We ran DFT (PBEsol) on LaNiRuGe2 (space group I-4m2) and found that its density of states within about 0.2 eV of the Fermi level is 0.569 states/eV per atom, its shear modulus (Hill average) is 65.48 GPa, its Young's modulus (Hill average) is 167.3 GPa, its elastic constant C11 is 203.1 GPa, its elastic constant C12 is 92.09 GPa and its elastic constant C13 is 97.07 GPa.
We ran DFT (PBEsol) on GeSiCSn (space group Cc) (at 5 GPa) (remark: without LO-TO splitting) and found that its highest zone-center phonon is 791 cm-1.
When Ba$_{3}$SiSe$_{5}$ (space group I4/mcm, #140) is calculated with MACE-MPA-0+D3(BJ) (machine-learned potential), the formation energy is -1.60 eV/atom.
When Hf$_{3}$S$_{5}$Se (space group Cm, #8) is calculated with r2SCAN+D3(BJ), the hole mass (harmonic mean over directions) is 0.474 m_e.
We ran r2SCAN meta-GGA on AlScMnS$_{2}$Se$_{2}$ (space group P1, #1) and found that its magnetic moment is 0.71 μB/atom.
When BeHg$_{3}$Se$_{2}$Te$_{2}$ (space group Pmm2, #25) is calculated with r2SCAN meta-GGA, the volume is 28.8 Å³/atom.
We ran DFT-LDA on Ca$_{2}$H$_{2}$BrI (space group P4mm, #99) and found that its volume is 19.6 Å³/atom.
When B$_{4}$P$_{2}$BiSb (space group P$\bar{4}$m2, #115) is calculated with optB86b-vdW (remark: without LO-TO splitting), the highest zone-center phonon is 689 cm-1.
We ran DFT (PBEsol) on chalcopyrite CdGeP$_{2}$ (space group I$\bar{4}$2d, #122) (remark: without LO-TO splitting) and found that its highest zone-center phonon is 378 cm-1.
We ran HSE06 hybrid DFT on BiLa$_{6}$S$_{12}$ (space group R$\bar{3}$, #148) (remark: doubtful) and found that its density of states within about 0.4 eV of the Fermi level is 0.122 states/eV per atom.
When Au$_{4}$PdY (space group R3m, #160) is calculated with r2SCAN+SOC, the volume is 18.8 Å³/atom.
When Bi$_{3}$AuIn$_{2}$ (space group Cm, #8) is calculated with HSE06 hybrid DFT, the computed band gap is 0.00 eV.
We ran DFT-LDA on ordered Cs$_{0.5}$Rb$_{1.5}$KAs (space group P3m1, #156) (under uniaxial strain of +2% in the [0001] direction, other dimensions fixed) and found that its density of states within about 0.2 eV of the Fermi level is 0.654 states/eV per atom.
We ran SG4 on ordered Ta$_{0.5}$Nb$_{0.5}$Pd (space group P4/mmm, #123) and found that its volume is 15.8 Å³/atom.
When Al$_{5}$AgTi$_{4}$ (space group P4/mmm, #123) (constrained to the Ni$_{4}$AgAl$_{5}$ lattice) is calculated with DFT (PBEsol), the density of states within about 0.2 eV of the Fermi level is 0.616 states/eV per atom.
When 15R-SiC (5 GPa) is calculated with PET-OMat-S (machine-learned potential), the volume is 10.3 Å³/atom. Experimentally, SiC (P3m1) at ambient pressure has a volume of 10.33 Å³/atom (diffraction).
When GaSb (space group R$\bar{3}$m, #166) is calculated with DFT (PBEsol), the lowest optical phonon at the zone centre (negative if imaginary) is 36.71 cm⁻¹, the mean lattice thermal conductivity at 300 K is 17.44 W/(m K), the lattice thermal conductivity across the c axis at 300 K is 17.34 W/(m K), the lattice thermal conductivity along the c axis at 300 K is 17.62 W/(m K) and the mean lattice thermal conductivity at 300 K with a single isotope of each element is 17.70 W/(m K). As measured, GaSb (F-43m) has a thermal conductivity of 32 W/(m K). As measured, GaSb (zincblende, F-43m) has a thermal conductivity of 0.33 W/(cm K), or 33 W/(m K).
When Rh$_{2}$YCa (space group P4/mmm, #123) is calculated with HSE03+SOC, the computed band gap is 0.00 eV.
When Ag$_{2}$CO$_{3}$ (space group P2$_{1}$/m, #11) (10 GPa) is calculated with DFT (PBEsol), the computed band gap is 0.57 eV. Experimentally, Ag2CO3 (monoclinic, P21/m) at ambient pressure has a band gap of 2.5 eV.
When trigonal BaSi$_{2}$ (-0.8% strain applied along the [11$\bar{2}$0] axis) is calculated with r2SCAN meta-GGA, the electron-phonon coupling constant λ is 0.345 and the electrons' mean free path at 300 K is 9.209 nm.
We ran PET-OMAD-S (machine-learned potential) on MgCdZn2S4 (space group P-42m) and found that its formation energy is -0.91 eV/atom.
We ran DSH+SOC on AgYOS (space group R$\bar{3}$m, #166) and found that its computed band gap is 2.58 eV.
We ran HSE06 hybrid DFT on In$_{5}$NP$_{2}$As$_{2}$ (space group R3m, #160) (biaxially strained by -0.8% in the (0001) plane) and found that its volume is 24.3 Å³/atom.
When GaTa$_{2}$C (space group R3m, #160) is calculated with rev-vdW-DF2, the density of states within about 0.2 eV of the Fermi level is 0.350 states/eV per atom and the mean Fermi velocity is 5.459 10⁵ m/s.
When TaNbC (space group Cm) is calculated with HSE06 hybrid DFT, the formation energy is -0.69 eV/atom.
When Al$_{2}$ZnSeTe$_{3}$ (space group P1, #1) is calculated with DFT (PBEsol), the lattice constant a is 5.866 Å, the lattice constant b is 5.869 Å, the lattice constant c is 7.066 Å, the density is 4.865 g/cm³ and the mean distance to the nearest neighbour is 2.520 Å.
We ran DFT-LDA on LaPt3Ga4 (space group P4/mmm) and found that its density of states within about 0.2 eV of the Fermi level is 0.461 states/eV per atom.
We ran HSE06 hybrid DFT on Ge$_{7}$S$_{5}$SeTe (space group R3m, #160) and found that its computed band gap is 0.49 eV.
We ran HSE06 hybrid DFT on Mn$_{2}$Sr$_{2}$OTe$_{2}$F$_{2}$ (space group I4/mmm, #139) and found that its computed band gap is 2.39 eV.
We ran r2SCAN meta-GGA on Hf2PdN (space group P63/mmc) and found that its computed band gap is 0.00 eV.
When IrZrSb (space group F$\bar{4}$3m, #216) (biaxially strained by -3.6% in the (001) plane) is calculated with PET-OMat-S+D3(BJ) (machine-learned potential), the energy relative to the unstrained cell is 46.51 meV/atom and the mean in-plane stress, positive in tension is -10.46 GPa.
When Mo$_{2}$Si (space group I4/mcm, #140) is calculated with HSE03, the volume is 14.3 Å³/atom.